Simulation summary

C15 Fe2Y (Fd-3m) by r2SCAN → cell parameter a 7.351 Å; vs observed: a = 7.357 Å (C15 cubic Laves phase, 300 K, powder XRD)
WOCl4 (I4) by PBE+D3 (remark: D3 may have made this false) → cell parameter a 8.517 Å, unit cell dimension c 3.927 Å; vs observed: a = 8.48, c = 3.995 Å (crystal structure determination)
δ-SnCsI3 by HSE06 → cell parameter a 10.637 Å, b 4.781 Å, unit cell dimension c 18.055 Å; vs observed: a = 10.35, b = 4.763, c = 17.684 Å (300 K, X-ray diffraction, on the paper's own axes)
beta-GeS2 by revPBE (remark: it relaxed far from the starting structure) → cell parameter a 6.983 Å, b 16.961 Å, unit cell dimension c 16.628 Å, lattice angle β 93.39 deg; vs observed: a = 6.695, b = 16.037, c = 11.423 Å (monoclinic layered, single crystal, 300 K, single-crystal X-ray diffraction, on the paper's own axes)
ZrTe3O8 (Ia-3) by r2SCAN0 → cell parameter a 11.347 Å; vs observed: a = 11.308 Å (293 K, diffraction)
Ta2NiBa3O9 (P-3m1) by PBE → cell parameter a 5.797 Å, unit cell dimension c 7.134 Å; vs observed: a = 5.755, c = 7.075 Å (diffraction)
tetragonal InTlSe2 (I4/mcm) by AM05 → cell parameter a 8.087 Å, unit cell dimension c 6.843 Å; vs observed: a = 8.084, c = 6.844 Å (TlSe type, 298 K, X-ray powder diffraction)
hexagonal close-packed Os by rVV10 → cell parameter a 2.781 Å, unit cell dimension c 4.392 Å; vs observed: a = 2.735, c = 4.319 Å (hcp, 298 K)
chalcopyrite AgInSe2 (I-42d) by vdW-DF3-opt2 → cell parameter a 6.142 Å, unit cell dimension c 11.914 Å; vs observed: a = 6.102, c = 11.69 Å (chalcopyrite, 298 K)
full-Heusler VRu2Si by r2SCAN+rVV10 → cell parameter a 5.884 Å
B2 GaRh by RPBE → cell parameter a 3.058 Å; vs observed: a = 3.01 Å (CsCl type)
In4P6S18 (P21/c) by B3LYP (remark: it relaxed far from the starting structure) → cell parameter a 11.728 Å, b 10.791 Å, unit cell dimension c 18.806 Å, lattice angle β 101.64 deg